When 3C-SiC is calculated with r²SCANh, the computed band gap is 2.28 eV. In experiments on it, the band gap is 2.3 eV.